Computed values

We ran sX-LDA on a nanosheet of orthorhombic MgSn7O8 [Amm2, No. 38] (layer count 1) (remark: doubtful) and found that its ionization energy is 5.59 eV.
When tetragonal Ti2Pd3Ag [P4/mmm, No. 123] is calculated with BEEF-vdW, the density of states N(E) averaged over approximately EF ± 0.4 eV is 0.999 states/eV per atom.
When a neutral Fe-on-Al antisite in FeAlO4 [I41md] (36-atom cell, from the pure elements) is calculated with WC (remark: not the ground state; doubtful: it includes the strain energy of another functional's geometry), the formation enthalpy is 3.52 eV.
When the (11-20) face of trigonal CsCaSbBr6 [P312, No. 149] (11.0-Å-thick slab) is calculated with DFT (r2SCAN), the ionization energy is 6.69 eV.
When orthorhombic Hf2TiVTa4Ge4 [Amm2, No. 38] is calculated with DFT (r2SCAN), the density of states N(E) averaged over approximately EF ± 0.4 eV is 0.463 states/eV per atom.
When monoclinic TaSnPt2Se8 [Pm, No. 6] is calculated with r2SCAN+D3(BJ), the density of states N(E) averaged over approximately EF ± 0.4 eV is 0.244 states/eV per atom.
When a neutral Ti-on-Hf antisite defect (Ti_Hf) (next to 3 S and 3 Se) in trigonal Hf2Ti2SSe7 [P3m1, No. 156] (36-atom host supercell) is calculated with DFT-LDA, the density of states N(E) averaged over approximately EF ± 0.4 eV is 0.335 states/eV per atom.
When Sb substituting for Se (next to 3 Mg and 1 Zn) in Mg2CdZn2Se5 [Imm2] (10% Sb) is calculated with DFT (r2SCAN), the ⟨dNN⟩ (dopant site, 4-fold coordination) is 2.735 Å and the per-atom volume change ΔV/V0 is 2.645 %.
When the (10-10) face of trigonal Hf2VC3 [P-3m1, No. 164] (10.9-Å-thick slab) is calculated with v2-sregTM, the density of states N(E) averaged over approximately EF ± 0.2 eV is 0.501 states/eV per atom.
We ran PET-MAD-S 1.6 (machine-learned potential) on a Si atom occupying a C lattice site (Si_C) (next to 6 Ti) in trigonal HfTiGaC [P-3m1, No. 164] (1 of 8 replaced) and found that its substitution energy is 2.91 eV.
We ran DFT (PBEsol) on an Y atom occupying a Zr lattice site (Y_Zr) in trigonal Ba3Zr2TaO9 [P-3m1, No. 164] (1 of 4 replaced) and found that its density of states N(E) averaged over approximately EF ± 0.4 eV is 0.141 states/eV per atom.
We ran DFT (r2SCAN) on the (10-10) face of hexagonal Mg3La3PdIn2 [P-62m, No. 189] (19.8-Å-thick slab) and found that its surface formation energy is 1.03 J/m2.
When Hg substituting for Al in MgAg6Al [P4/mmm] (1 in 4) is calculated with DFT-LDA, the density of states N(E) averaged over approximately EF ± 0.4 eV is 0.286 states/eV per atom.
When orthorhombic FeSN [Pmn21, No. 31] is calculated with rVV10, the magnetic moment per atom is 0.26 μB per atom.
We ran DFT-LDA on the (100) face of tetragonal La4Sn2O [I4/mmm, No. 139] (7.2-Å-thick slab) (remark: doubtful: it includes the strain energy of another functional's geometry) and found that its surface formation energy is 1.05 J/m2.
We ran DFT (r2SCAN) on trigonal HgPo [P3121, No. 152] and found that its volume is 34.8 Å³ per atom. Experimentally, HgPo (Fm-3m) has a volume of 30.52 Å³/atom (diffraction).
We ran HISS on an As atom occupying a S lattice site (As_S) (site 2 of 3) in monoclinic ordered CdS0.6Te0.4 [Cm, No. 8] (1 of 9 replaced) (remark: doubtful: the k-mesh, or the interpolation on it, may be too coarse) and found that its total spin moment ms of the cell is 0.000 μ_B.
We ran BEEF-vdW on tetragonal Ir8Cu [I4/mmm, No. 139] and found that its theoretical band gap is 0.00 eV.
We ran PET-OMAD-S+D3(BJ) (machine-learned potential) on Ag2HgSnS3Te [Cm] and found that its heat of formation is -0.21 eV atom⁻¹.
We ran optB86b-vdW on a Cr atom occupying a W lattice site (Cr_W) in trigonal WTi2SiC4 [P3m1, No. 156] (1 of 4 replaced) and found that its total spin moment ms of the cell is 2.025 μ_B and its maximum local spin moment is 1.833 μ_B.
We ran DFT (r2SCAN) on the (100) face of tetragonal FeCoPd2 [I4/mmm, No. 139] (3.7-Å-thick slab) and found that its theoretical band gap is 0.00 eV.
We ran hybrid DFT (HSE06) on a Sb atom occupying a Nb lattice site (Sb_Nb) (site 4 of 4) in trigonal ZrTaNb4N6 [P3m1, No. 156] (1 of 16 replaced) and found that its substitution energy is 7.09 eV.
When the (001) surface of YAgS2 [P-421m] (16.3 Å film) is calculated with DFT (r2SCAN), the surface formation energy is 0.64 J/m2.
When a neutral La interstitial in La10Sn4O3 [I4/mmm] (34-atom cell) is calculated with r2SCAN+SOC, the density of states N(E) averaged over approximately EF ± 0.4 eV is 0.814 states/eV per atom.
We ran r2SCAN+D3(BJ)-ATM on a nanosheet of Bi2Sb4SeTe8 (remark: doubtful) and found that its ionization energy is 5.24 eV.
We ran PBEsol+DMFT on a neutral Ti-on-Al antisite defect (Ti_Al) in tetragonal TiMn2Al [P4/mmm, No. 123] (32-atom host supercell) and found that its largest paramagnetic-state d-shell local moment at long times is 1.589 μ_B and its largest instantaneous d-shell magnetic moment is 2.448 μ_B.
We ran DFT (r2SCAN) on a (100) slab of IrO2 (around 9 Å in thickness) and found that its density of states N(E) averaged over approximately EF ± 0.2 eV is 0.691 states/eV per atom.
We ran MS1 on a Zn atom occupying an In lattice site (Zn_In) in pyrochlore-type In2Si2O7 (1 of 8 replaced) and found that its total spin moment ms of the cell is 0.999 μ_B and its maximum local spin moment is 0.101 μ_B.
We ran r2SCAN+D3(BJ) on a sheet of orthorhombic SiAs2 [Pbam] (1 layer) and found that its ionization energy is 5.50 eV.
We ran DFT-LDA on monoclinic Sr2Cu7AgAs4 [Pm, No. 6] (intermediate pair configuration) and found that its density of states N(E) averaged over approximately EF ± 0.4 eV is 0.246 states/eV per atom.
When tetragonal WPd2Ag [P4/mmm, No. 123] is calculated with DFT (PBEsol), the theoretical band gap is 0.00 eV.
When VW3Se8 [Pmm2] is calculated with PBEsol+DMFT, the largest paramagnetic-state d-shell local moment at long times is 0.392 μ_B and the largest instantaneous d-shell magnetic moment is 1.855 μ_B.